Calculated properties

Compound & Symmetry & System & Theory & Volume [Å³ per atom] & experimental value \\
\hline
RhCoAl2 & Fm-3m & - & DFT-PBEsol & 12.4 & - \\
NiFe & P4/nmm & initial structure: P4/nmm & PET-OMat-S (machine-learned potential) & 11.2 & NiFe (P4/mmm): volume 11.49 Å³/atom (diffraction) \\
Sc4YN5 & R-3m & - & DFT-r2SCAN & 12.0 & - \\
In2AlAs3 & I-4m2 & - & DFT-PBEsol & 26.3 & - \\